{"formula": "Cs2BaCd2Se4", "sg": "C2/m", "xc": "SevenNet-0+D3(BJ) (machine-learned potential)", "volume per atom [Å³ per atom]": 34.5}
{"formula": "YAlSi", "sg": "P-62m", "xc": "PET-MAD-S 1.6 (machine-learned potential)", "volume per atom [Å³ per atom]": 19.7, "measured": "YAlSi (Cmcm): volume 19.57 Å³/atom (diffraction)"}
{"formula": "Y2ZnIn", "sg": "P4/mmm", "xc": "PET-MAD-S 1.6 (machine-learned potential)", "volume per atom [Å³ per atom]": 24.6}
{"formula": "NbNi2Al", "sg": "P4/mmm", "xc": "r²SCAN+rVV10", "volume per atom [Å³ per atom]": 12.7}
{"formula": "MoWIr4Al2", "sg": "P4/mmm", "xc": "PBEsol", "volume per atom [Å³ per atom]": 14.0}
{"formula": "Ba2Ge6Te7Se", "sg": "Cm", "xc": "PBEsol", "volume per atom [Å³ per atom]": 29.5}
{"formula": "AgNO3", "sg": "P21212", "xc": "HSE06", "volume per atom [Å³ per atom]": 14.0, "measured": "AgNO3 (Pbca): volume 12.97 Å³/atom (diffraction)"}
{"formula": "Ga4InAsP4", "sg": "C2", "xc": "MACE-MPA-0 (machine-learned potential)", "volume per atom [Å³ per atom]": 22.6}
{"formula": "Ag2In2Te3S", "sg": "C2", "xc": "PBEsol", "volume per atom [Å³ per atom]": 30.4}
{"formula": "Al6AsN5", "sg": "P31m", "xc": "PET-OMAD-S (machine-learned potential)", "volume per atom [Å³ per atom]": 12.0}
{"formula": "HfSi", "sg": "C2/c", "xc": "OFR2", "volume per atom [Å³ per atom]": 16.6, "measured": "HfSi (Pnma): volume 16.97 Å³/atom (diffraction)"}
{"formula": "LaSn2O6", "sg": "I-42m", "xc": "MACE-MPA-0 (machine-learned potential)", "volume per atom [Å³ per atom]": 14.8}